Calculated properties

Formula & Space group & Method & Result & experimental value \\
\hline
3R-ZrCl2 & R3m & optB88-vdW & volume 21.6 A^3/atom & volume 21.33 Å³/atom (diffraction) \\
Ni2TiSn & Fm-3m & optB86b-vdW & unit-cell edge length a 6.075 Å & a = 6.09 Å \\
KEuSiS₄ & P2₁ & LDA & site-resolved spin magnetic moment of Eu 6.42 μB & - \\
CeCu₂Si₂ & I4/mmm & rVV10 & magnetic moment 0.00 μB/atom & - \\